Calculated properties

[r2SCAN meta-GGA] Sc2Al (P63/mmc): B0 = 74 GPa
[r2SCAN meta-GGA] Al8Mn4Pr (I4/mmm, No. 139): formation energy = -0.35 eV/atom
[r2SCAN meta-GGA] BeHg2Te3 (Imm2, No. 44), (100) slab: ionization potential (IP) = 5.05 eV
[r2SCAN meta-GGA] Fe2Pt (Fd-3m), (211) surface: surface energy per unit area = 2.11 J/m²
[r2SCAN meta-GGA] Ga2Mn3Tm3Si (P-62m, No. 189): shear modulus G = 60 GPa, Young's modulus E = 145 GPa
[r2SCAN meta-GGA] CaIrF6 (R-3): shear modulus G = 12 GPa, Young's modulus E = 29 GPa
[r2SCAN meta-GGA] MnYCsSe3 (Cmcm, No. 63): volume = 31.1 Å3/atom
[r2SCAN meta-GGA] CsCl-type IrGa (Pm-3m): formation energy = -0.43 eV/atom [experiment: formation enthalpy -86.6 kJ/mol (298 K, direct synthesis calorimetry)]